DFT results

Q: What does PET-MAD-S 1.6 (machine-learned potential) give for CuSe (P6_3mc, hexagonal)?
A: The cell volume per atom is 20.1 A^3/atom.
Measurements on CuSe (P63/mmc) find a volume of 19.31 Å³/atom (diffraction).

Task: estimate the GFN1-xTB (tight binding) result for TiSnSi8C10 (R3m, rhombohedral).
Answer: cell volume per atom 11.5 A^3/atom

Q: What does DFT (PBE) give for Ni3Hg2Ga (P4/mmm, tetragonal)?
A: The cell volume per atom is 14.7 A^3/atom.

Q: What does PET-MAD-S 1.6+D3(BJ) (machine-learned potential) give for ZnS (P6_3mc, hexagonal) (+0.8% biaxial strain in the (0001) plane)?
A: The cell volume per atom is 19.5 A^3/atom.
Measurements on unstrained ZnS (16-layer polytype, P63mc) find a volume of 19.78 Å³/atom (diffraction).

Task: estimate the SevenNet-l3i5 (machine-learned potential) result for Pt4CuAl10 (I4/mmm, tetragonal) (+2.4% uniaxial strain along [110]).
Answer: cell volume per atom 17.3 A^3/atom

Q: What does DFT (PBE) give for BaPbPI (Pmm2, orthorhombic) (at 2 GPa)?
A: The cell volume per atom is 44.0 A^3/atom.

Q: What does MACE-MPA-0 (machine-learned potential) give for Nb2Mo3 (C2/m, monoclinic)?
A: The cell volume per atom is 16.6 A^3/atom.

Q: What does DFT (PBEsol) give for K2As2SnS6 (P-3, trigonal)?
A: The cell volume per atom is 25.3 A^3/atom.
As measured, K2As2SnS6 (P-3) has a volume of 25.59 Å³/atom (293 K, diffraction).

Task: estimate the PBE+U result for CdZnVO4 (P4322).
Answer: cell volume per atom 12.1 A^3/atom

Q: What does DFT (PBEsol) give for PtPdSi2 (Pmn2_1, orthorhombic) (+2% biaxial strain in the (010) plane)?
A: The cell volume per atom is 15.0 A^3/atom.

Q: What does MACE-MPA-0 (machine-learned potential) give for ScNbN2I2 (P-6m2, hexagonal) (remark: doubtful: it relaxed to a cell whose proportions differ from the given one's by over 8%)?
A: The cell volume per atom is 20.8 A^3/atom.

Q: What does PET-OMat-S (machine-learned potential) give for CoSe (P6_3/mmc, hexagonal) (at 3 GPa)?
A: The cell volume per atom is 14.3 A^3/atom.
Experiment gives CoSe (P63/mmc) at ambient pressure a volume of 15.12 Å³/atom (diffraction).

Task: estimate the non-SCC DFTB (tight binding) result for SiC (P6_3/mmc, hexagonal).
Answer: cell volume per atom 11.5 A^3/atom
In the lab, SiC (R3m) shows a volume of 10.35 Å³/atom (diffraction).

Task: estimate the rev-vdW-DF2 result for RuIr (P-6m2, hexagonal) (-1% biaxial strain in the (0001) plane).
Answer: cell volume per atom 13.7 A^3/atom

Task: estimate the DFT (PBEsol) result for CaHoPd2 (Fm-3m, cubic) (remark: not the ground state).
Answer: cell volume per atom 20.7 A^3/atom

Q: What does PBE+D3(BJ) give for SnSSe (P21/m) (-1.6% biaxial strain in the (100) plane)?
A: The cell volume per atom is 23.6 A^3/atom.

Task: estimate the DFT (PBE) result for BeMg2O3 (Imm2).
Answer: cell volume per atom 10.3 A^3/atom

Task: estimate the PBE+D3(BJ) result for SbSI (Pnma, orthorhombic).
Answer: cell volume per atom 28.8 A^3/atom
In experiments on it, the volume is 29.49 Å³/atom (diffraction).

Task: estimate the rev-vdW-DF2 result for GaB5N5As (P3m1).
Answer: cell volume per atom 9.5 A^3/atom

Q: What does PW91 give for ZrTaC2 (P4/mmm, tetragonal)?
A: The cell volume per atom is 12.1 A^3/atom.

Q: What does DFT (PBEsol) give for TiScAl2O6 (R3, rhombohedral)?
A: The cell volume per atom is 9.6 A^3/atom.

Task: estimate the DFT (PBEsol) result for TiTaN2 (P4/mmm, tetragonal).
Answer: cell volume per atom 10.0 A^3/atom

Q: What does MACE-MPA-0 (machine-learned potential) give for MoCo2 (Fd-3m) (+1.5% uniaxial strain along [001])?
A: The cell volume per atom is 12.1 A^3/atom.

Q: What does PBE+D3(BJ) give for NaSbBr2Cl2 (Pm, monoclinic) (+2% biaxial strain in the (100) plane)?
A: The cell volume per atom is 30.2 A^3/atom.